DFT results

A (010)-oriented surface of orthorhombic magnesium germanium nitride (Pna2$_{1}$) (slab thickness = 6.7 Å) was studied in PBE, where its calculated energy gap equals 1.94 eV. As measured, MgGeN2 (Pna21) has a band gap of 4.28 eV (film, optical transmittance).
A sheet of NaBiAsBr (R3m) (2 layers) was studied in HSEsol (remark: doubtful: the step to a band edge, which was taken from another method's bands, may not hold here), where its calculated energy gap equals 0.00 eV.
Within PBEsol, HfSiO4 (Pmn21) is found to have a calculated energy gap of 2.88 eV. Experiment gives HfSiO4 (amorphous) a band gap of 6.0 eV.
A (110)-oriented surface of rock-salt barium monotelluride (Fm$\bar{3}$m) (slab thickness = 9.8 Å) was studied in HSE06, where its calculated energy gap equals 2.25 eV.